Computed values

## rhombohedral In4MnCaSe8 (space group R3m, no. 160)
r²SCAN+rVV10 results
volume: 27 Å³/atom

## rhombohedral Ce3LaK4S8 (space group R-3m, no. 166)
r²SCAN+rVV10 results
volume: 28 Å³/atom

## orthorhombic GaNiY (space group Pnma, no. 62)
DFT-r2SCAN results
volume: 18 Å³/atom

## tetragonal GaNbLa (space group P4/nmm, no. 129)
DFT-r2SCAN results
volume: 25 Å³/atom

## Rb4La3SbS8 (space group R-3m)
r²SCAN+rVV10 results
volume: 30 Å³/atom

## tetragonal C33H20 (space group I-4, no. 82)
r²SCAN+rVV10 results
volume: 11 Å³/atom
expt.: volume 11.39 Å³/atom (293 K, diffraction)

## monoclinic Al2CuPd8 (space group C2/m, no. 12)
DFT-r2SCAN results
volume: 14 Å³/atom

## Ba3Rh7P2 (space group R-3m)
DFT-r2SCAN results
volume: 19 Å³/atom

## monoclinic PdCu3O6 (space group P2/m, no. 10)
DFT-r2SCAN results
volume: 10 Å³/atom

## hexagonal Ba5O14P3 (space group P63/m, no. 176)
DFT-r2SCAN results
volume: 16 Å³/atom

## KAuH3 (space group I4/mmm)
DFT-r2SCAN results
volume: 14 Å³/atom

## trigonal Sn2Pd4Ti3 (space group P-3m1, no. 164)
DFT-r2SCAN results
volume: 17 Å³/atom